As2Mg4S in P-6m2 was studied in PBEsol, where its calculated density equals 2.550 g cm⁻³, its mean nearest-neighbour distance equals 2.500 angstrom, its cell length a equals 4.442 angstrom, its c-axis lattice parameter equals 10.63 angstrom and its average distance from the S site to its 5 nearest neighbors equals 2.553 angstrom.
Measurements on O2Zr (monoclinic, P21/c) find a density of 5.83 g/cm³ (theoretical (fully dense)). Within r2SCAN, anatase-type O2Zr in I41/amd is found to have a calculated density of 4.741 g cm⁻³, a mean nearest-neighbour distance of 2.074 angstrom, a cell length a of 4.015 angstrom, a c-axis lattice parameter of 10.71 angstrom and an average distance from the Zr site to its 6 nearest neighbors of 2.101 angstrom.
ScGaN2 in R-3m was studied in r2SCAN, where its calculated density equals 5.668 g cm⁻³, its mean nearest-neighbour distance equals 2.175 angstrom, its cell length a equals 3.105 angstrom, its c-axis lattice parameter equals 30.03 angstrom and its average distance from the Ga site to its 6 nearest neighbors equals 2.155 angstrom.
HfTi2V2N5 in R3m was studied in PBE, where its calculated density equals 7.649 g cm⁻³, its mean nearest-neighbour distance equals 2.120 angstrom, its cell length a equals 3.023 angstrom, its c-axis lattice parameter equals 36.71 angstrom and its average distance from the V site to its 6 nearest neighbors equals 2.096 angstrom.
C5Si4Ta in R3m was studied in PBE, where its calculated density equals 5.203 g cm⁻³, its mean nearest-neighbour distance equals 1.922 angstrom, its cell length a equals 3.142 angstrom, its c-axis lattice parameter equals 39.56 angstrom and its average distance from the Ta site to its 4 nearest neighbors equals 2.078 angstrom.
Within PBE, FeO3Tl in R-3c (remark: doubtful) is found to have a calculated density of 9.018 g cm⁻³.
Within PBE, Na2NbO6Sb in R-3 (R-3 chemical order, 100% hetero-pairs) is found to have a calculated density of 4.380 g cm⁻³, a mean nearest-neighbour distance of 2.056 angstrom, a cell length a of 5.410 angstrom and a c-axis lattice parameter of 32.00 angstrom.
As measured, GaLi2Rh (F-43m) has a = 6.032 Å. GaLi2Rh in F-43m was studied in PBEsol, where its calculated density equals 5.885 g cm⁻³, its mean nearest-neighbour distance equals 2.576 angstrom, its cell length a equals 5.949 angstrom and its average distance from the Rh site to its 8 nearest neighbors equals 2.576 angstrom.
Within PBEsol, N5Nb2RuZr2 in R3m is found to have a calculated density of 8.316 g cm⁻³, a mean nearest-neighbour distance of 2.183 angstrom, a cell length a of 3.180 angstrom, a c-axis lattice parameter of 36.88 angstrom and an average distance from the Ru site to its 6 nearest neighbors of 2.131 angstrom.
Within r2SCAN, vacancy-ordered double perovskite Cs2I6Sn (under uniaxial strain of -1% in the [001] direction) is found to have a calculated density of 4.599 g cm⁻³, a mean nearest-neighbour distance of 3.171 angstrom, a shortest center-to-vertex distance in the I coordination polyhedron of 2.880 angstrom, a longest I–X distance (X = first-shell neighbor) of 2.887 angstrom and a mean transverse normal strain of 0.383 %.
In experiments on Au5Sn (R32), the density is 17.08 g/cm³ (ζ', hcp) and a = 5.092, c = 14.333 Å (diffraction). ζ′-Au5Sn was studied in PBE, where its calculated density equals 16.16 g cm⁻³, its mean nearest-neighbour distance equals 2.947 angstrom, its cell length a equals 5.177 angstrom, its c-axis lattice parameter equals 14.66 angstrom and its average distance from the Sn site to its 12 nearest neighbors equals 2.995 angstrom.
Within PBEsol, HgCdSSe in P3m1 is found to have a calculated density of 6.545 g cm⁻³, a mean nearest-neighbour distance of 2.564 angstrom, a cell length a of 4.239 angstrom, a c-axis lattice parameter of 6.913 angstrom and an average distance from the Cd site to its 4 nearest neighbors of 2.597 angstrom.
Within PBEsol, Heusler AlRu2Ti is found to have a calculated density of 8.415 g cm⁻³, a mean nearest-neighbour distance of 2.609 angstrom, a cell length a of 6.024 angstrom and an average distance from the Ti site to its 8 nearest neighbors of 2.609 angstrom.
Within PBE, BaO6Pb2Sr in Cmmm is found to have a calculated density of 7.671 g cm⁻³, a mean nearest-neighbour distance of 2.297 angstrom, a cell length a of 8.475 angstrom, a b-axis lattice constant of 8.519 angstrom, a c-axis lattice parameter of 4.409 angstrom and an average distance from the Pb site to its 6 nearest neighbors of 2.198 angstrom.
CdHfMoO6 in P312 was studied in r2SCAN, where its calculated density equals 6.983 g cm⁻³, its mean nearest-neighbour distance equals 1.984 angstrom, its cell length a equals 5.287 angstrom and its c-axis lattice parameter equals 4.742 angstrom.
Within PBE, HfOS3Zr in Pm is found to have a calculated density of 5.346 g cm⁻³ and a mean nearest-neighbour distance of 2.316 angstrom.
Within rVV10, GeBi2Sb2Se7 in P3m1 is found to have a calculated density of 6.327 g cm⁻³, a mean nearest-neighbour distance of 2.896 angstrom, a cell length a of 4.160 angstrom, a c-axis lattice parameter of 22.54 angstrom and an average distance from the Se site to its first coordination shell of 2.968 angstrom.
In experiments on CoSi (cubic, P213), the density is 6.6 g/cm³. Within PBEsol, CoSi in F-43m is found to have a calculated density of 4.551 g cm⁻³, a mean nearest-neighbour distance of 2.176 angstrom, a cell length a of 5.026 angstrom and a shortest distance between cobalt and a neighbouring atom of 2.176 angstrom.
Within PBE, BeCaS4 in P21/c is found to have a calculated density of 2.620 g cm⁻³, a mean nearest-neighbour distance of 2.270 angstrom, a cell length a of 6.118 angstrom, a b-axis lattice constant of 6.017 angstrom, a c-axis lattice parameter of 6.113 angstrom and a β angle of the conventional unit cell of 92.62 degrees.
AlGaPSb in Pm was studied in r2SCAN, where its calculated density equals 4.227 g cm⁻³ and its mean nearest-neighbour distance equals 2.470 angstrom.
As measured, Ge (P63/mmc) has a = 3.986, c = 6.577 Å (nanostructure, synchrotron X-ray diffraction). As measured, Ge (cubic, Fd-3m) has a density of 5.323 g/cm³ (298 K). Within PBE, hexagonal-diamond Ge in P63/mmc is found to have a calculated density of 5.057 g cm⁻³, a mean nearest-neighbour distance of 2.489 angstrom, a cell length a of 4.057 angstrom, a c-axis lattice parameter of 6.692 angstrom and an average distance from the Ge site to its 4 nearest neighbors of 2.493 angstrom.
Sr2NbTiO6 in P4/mmm was studied in r2SCAN, where its calculated density equals 5.425 g cm⁻³, its mean nearest-neighbour distance equals 2.135 angstrom, its cell length a equals 3.982 angstrom, its c-axis lattice parameter equals 7.954 angstrom and its average distance from the Nb site to its 6 nearest neighbors equals 1.994 angstrom.
Within PBE+D3(BJ), ClLiO2Se2 in Imm2 is found to have a calculated density of 2.956 g cm⁻³, a mean nearest-neighbour distance of 1.839 angstrom, a cell length a of 5.148 angstrom, a b-axis lattice constant of 8.711 angstrom, a c-axis lattice parameter of 5.821 angstrom and an average distance from the Se site to its first coordination shell of 2.204 angstrom.
NaNiTe2 in C2/c was studied in PBEsol, where its calculated density equals 5.585 g cm⁻³, its mean nearest-neighbour distance equals 2.660 angstrom, its cell length a equals 8.714 angstrom, its b-axis lattice constant equals 9.603 angstrom, its c-axis lattice parameter equals 5.180 angstrom and its β angle of the conventional unit cell equals 112.4 degrees.
CuNa2SbI6 in P4/m was studied in PBE, where its calculated density equals 4.377 g cm⁻³, its mean nearest-neighbour distance equals 3.020 angstrom, its cell length a equals 8.005 angstrom, its c-axis lattice parameter equals 5.877 angstrom and its average distance from the Cu site to its 6 nearest neighbors equals 2.884 angstrom.
TaSiC2 in Pmm2 was studied in rev-vdW-DF2, where its calculated density equals 8.330 g cm⁻³, its mean nearest-neighbour distance equals 1.823 angstrom, its cell length a equals 2.596 angstrom, its b-axis lattice constant equals 2.892 angstrom, its c-axis lattice parameter equals 6.189 angstrom and its average distance from the Ta site to its 4 nearest neighbors equals 2.454 angstrom.
Within rev-vdW-DF2, FeNiP2S6 in C2 is found to have a calculated density of 3.320 g cm⁻³, a mean nearest-neighbour distance of 2.124 angstrom, a cell length a of 5.821 angstrom, a b-axis lattice constant of 10.16 angstrom, a c-axis lattice parameter of 6.533 angstrom and a β angle of the conventional unit cell of 107.2 degrees.
Within PBE, ScAu2MnO4 in P-3m1 is found to have a calculated density of 8.574 g cm⁻³, a mean nearest-neighbour distance of 2.070 angstrom, a cell length a of 3.196 angstrom, a c-axis lattice parameter of 12.21 angstrom and an average distance from the Mn site to its 6 nearest neighbors of 2.071 angstrom.
Be2GeLi2S in P4mm was studied in PBE, where its calculated density equals 2.714 g cm⁻³, its mean nearest-neighbour distance equals 2.391 angstrom, its cell length a equals 3.705 angstrom, its c-axis lattice parameter equals 6.087 angstrom and its average distance from the Ge site to its 4 nearest neighbors equals 2.255 angstrom.
Within PBEsol, Hf3NbS8 in I-42m is found to have a calculated density of 6.247 g cm⁻³, a mean nearest-neighbour distance of 2.454 angstrom, a cell length a of 6.101 angstrom, a c-axis lattice parameter of 12.64 angstrom and an average distance from the Nb site to its 4 nearest neighbors of 2.362 angstrom.
Within PBE, NbSi8TaTi2 in Pmm2 is found to have a calculated density of 5.587 g cm⁻³, a mean nearest-neighbour distance of 2.517 angstrom, a cell length a of 3.550 angstrom, a b-axis lattice constant of 3.586 angstrom, a c-axis lattice parameter of 13.87 angstrom and an average distance from the Ta site to its 10 nearest neighbors of 2.723 angstrom.
Within rev-vdW-DF2, TaMoSe3Te in P3m1 is found to have a calculated density of 7.908 g cm⁻³, a mean nearest-neighbour distance of 2.608 angstrom, a cell length a of 3.430 angstrom, a c-axis lattice parameter of 26.44 angstrom and an average distance from the Ta site to its 6 nearest neighbors of 2.644 angstrom.